First-principles data

| Crystal | Symmetry | Functional | Volume per atom [Å^3/atom] | measured |
|---|---|---|---|---|
| Sr₃La₄O₉ | #9 | HSE06 | 16 | - |
| Pd₉Tl₂Sb | #107 | r2SCAN | 16 | - |
| PdZn15Sn16Sb32 | P-4 | HSEsol | 31 | - |
| LaCu3Cr4O12 | Im-3 | r²SCAN+U | 10 | - |
| BaSn₃O₄ | #166 | r2SCAN | 23 | - |
| Ag2HgSnTe2Se2 | C2 | HSE06+D3 | 29 | - |
| Mn13Ge2 | C2/m | r2SCAN | 14 | - |
| TiNb3O6 | R-3 | r2SCAN | 13 | - |
| ScHf₂N₃ | #194 | r2SCAN | 12 | - |
| Ba₄O₃(OH)₂ | #164 | r2SCAN | 18 | - |
| cobalt chromite spinel | - | r²SCAN+rVV10 | 10 | volume 10.34 Å³/atom (diffraction) |
| Ca₆TiO₈ | #225 | r2SCAN | 14 | - |